Calculated properties

| compound | method | V/N [Å3/atom] | experimental value |
|---|---|---|---|
| karrooite (MgTi<sub>2</sub>O<sub>5</sub>) | SevenNet-l3i5 (machine-learned potential) | 11.7 | volume 11.37 Å³/atom (diffraction) |